{"compound": "CsHg2InTe4", "space_group": "I222", "method": "DFT-PBEsol", "hole mass (harmonic mean over directions) [m_e]": 0.684, "shear modulus (Hill average) [GPa]": 6.88, "Young's modulus (Hill average) [GPa]": 17.65, "Poisson's ratio (Hill average)": 0.282, "longitudinal speed of sound in a polycrystal [km/s]": 1.911}
{"compound": "Ti2I5Br", "space_group": "Cm", "method": "rVV10", "volume [Å³/atom]": 34}
{"compound": "Li", "space_group": "I4/mmm", "expt.": "Li (Im-3m): bulk modulus = 11.6 GPa (isothermal)", "method": "DFT-r2SCAN", "bulk modulus [GPa]": 13}
{"compound": "Ge3PTa4", "space_group": "R-3m", "method": "DFT-r2SCAN", "calculated band gap [eV]": 0.0}
{"compound": "Mo5NbTa6", "space_group": "Immm", "method": "DFT-r2SCAN", "energy of formation [eV/atom]": -0.2}
{"compound": "SrMg2Bi2O8", "space_group": "R-3", "method": "AM05", "calculated smallest direct gap [eV]": 1.070}
{"compound": "AuHgSc", "space_group": "P6_3/mmc", "method": "DFT-PBEsol", "energy of formation [eV/atom]": -0.6}
{"compound": "CoNiRu4Ta2", "space_group": "P4/mmm", "system": "-1% uniaxial strain along [001]", "method": "CHGNet 0.3.0 (machine-learned potential)", "remark": "doubtful: it relaxed to a cell whose proportions differ from the given one's by over 8%", "volume [Å³/atom]": 14}
{"compound": "Ta4AlW5", "space_group": "P4/mmm", "method": "DFT-HSE06", "volume [Å³/atom]": 16}
{"compound": "Bi4CdGa4Se", "space_group": "R3m", "method": "PET-OMAD-S (machine-learned potential)", "lowest optical phonon at the zone centre (negative if imaginary) [cm⁻¹]": 19.28}
{"compound": "MgSn4Te5", "space_group": "I4/m", "method": "DFT-r2SCAN", "remark": "doubtful: the gap is so narrow that the bands may be inverted", "hole mass (harmonic mean over directions) [m_e]": 0.115}
{"compound": "Ni2Ru", "space_group": "P2/m", "system": "on the lattice of Ni2Cu", "method": "PBEsol+DMFT", "calculated band gap [eV]": 0.0}
{"compound": "UPd4Al", "space_group": "F-43m", "method": "MACE-MPA-0 (machine-learned potential)", "shear modulus (Hill average) [GPa]": 39.42, "Young's modulus (Hill average) [GPa]": 108.5, "elastic constant C11 [GPa]": 186.5, "elastic constant C12 [GPa]": 127.1, "elastic constant C44 [GPa]": 47.60, "Poisson's ratio (Hill average)": 0.377}
{"compound": "PbHgSe2", "space_group": "P4/mmm", "method": "optB86b-vdW", "density of states within about 0.2 eV of the Fermi level [states/eV per atom]": 0.360}
{"compound": "Sn2Te3", "space_group": "R-3m", "system": "+2.4% biaxial strain in the (0001) plane", "method": "rev-vdW-DF2", "calculated band gap [eV]": 0.0}
{"compound": "Fe (iron)", "space_group": "Fm-3m", "system": "+1% uniaxial strain along [111]", "expt.": "unstrained Fe (Fm-3m): volume = 11.58 Å³/atom (diffraction)", "method": "DFT-r2SCAN", "remark": "doubtful", "volume [Å³/atom]": 12}